When K2PtAs2 (space group Cmcm) is calculated with DFT-HSE06, the calculated direct gap E_g^dir is 0.96 eV and the calculated band gap in the presence of spin-orbit coupling is 0.96 eV.
When magnesium niobate (space group P2_1/c) is calculated with DFT-HSE06, the calculated direct gap E_g^dir is 4.30 eV, the calculated band gap in the presence of spin-orbit coupling is 4.21 eV, the density ρ is 4.94 g/cm³ and the signed distance to the hull of all other phases (positive above) is 26 meV/atom. In the lab, MgNb2O6 (Pbcn) shows an optical gap of 4.2 eV (single crystal, 15 K, optical absorption edge). In the lab, MgNb2O6 (magnocolumbite, Pbcn) shows a density of 4.99 g/cm³.
When oxygen difluoride (space group Aea2) is calculated with DFT-HSE06, the calculated direct gap E_g^dir is 5.64 eV.
When Er2WO6 (space group P2/c) is calculated with DFT-HSE06 (remark: 4f levels left out), the calculated direct gap E_g^dir is 4.84 eV.